| Compound | Space group | expt. | Theory | Result |
|---|---|---|---|---|
| tetragonal Li4IrO5 | No. 87 | - | r²SCAN | elastic shear modulus 64 GPa; Young's modulus 152 GPa |
| triclinic Ba3Ge2B6O16 | No. 2 | - | r²SCAN | D_calc 4.53 g/cm³; formation energy ΔEcp relative to the most competing phases -14 meV atom⁻¹; cohesive energy of the solid 6.22 eV per atom |
| phoenicochroite (Pb2CrO5) | - | formation enthalpy = -1172 kJ/mol, or -1.518 eV/atom (298.15 K, acid solution calorimetry) | HSE | formation energy per atom -1.4 eV per atom |
| rhombohedral Zr2PSe2 | No. 166 | - | r2SCAN+rVV10 | average volume per atom 22 Å3/atom |